ottemannite tin sesquisulfide, under biaxial strain of -1% in the (001) plane
functional: r2SCAN
computed bandgap energy: 0.79 eV
measured: unstrained Sn2S3 (Pnma): band gap = 1.1 eV (single crystal, XPS and inverse photoemission)

SrCO3 (Imm2)
functional: B3PW91
computed bandgap energy: 6.67 eV

GeSn3O8 (No. 47), in the unit cell of HfSn3O8
functional: HSE06
computed bandgap energy: 1.88 eV

Rb2TaNbO6 (No. 160), in the unit cell of K2TaNbO6
functional: DD-r2SCANH
computed bandgap energy: 3.70 eV

BaCuSn (No. 129), in the unit cell of CaCuSn
functional: HISS+SOC
computed bandgap energy: 0.00 eV

CsBe4P3 (No. 123), under uniaxial strain of +2% in the [100] direction
functional: GAM
computed bandgap energy: 0.45 eV

Cs2MgH4 (No. 139)
functional: HSE06
computed bandgap energy: 3.99 eV

MgAg2TiSe4 (No. 82)
functional: evGW0@r2SCAN
computed bandgap energy: 2.58 eV

RbNaZn2As2 (No. 164)
functional: GW (G₀W₀@HSE06)
computed bandgap energy: 1.31 eV

In4AlP4Bi (No. 44)
functional: HSE06
remark: doubtful
computed bandgap energy: 0.21 eV

Be2Cd3Te5 (I-4m2)
functional: PBEsol
computed bandgap energy: 1.33 eV

B-type yttrium oxide, +3.38% [100]/[010] shear strain
functional: DD-RSH-CAM
computed bandgap energy: 7.02 eV
measured: unstrained Y2O3 (cubic, Ia-3): band gap = 5.6 eV